Computed values

* α-cobalt sulphate, -1.2% biaxial strain in the (100) plane: DFT (r2SCAN) atomic volume 10.9 Å3/atom; vs experimental value: unstrained CoSO4 (Pnma): volume = 11.45 Å³/atom (diffraction)
* 4H-Cu (space group P63/mmc): SevenNet-l3i5 (machine-learned potential) atomic volume 11.8 Å3/atom; vs experimental value: Cu (Fm-3m): volume = 11.81 Å³/atom (diffraction)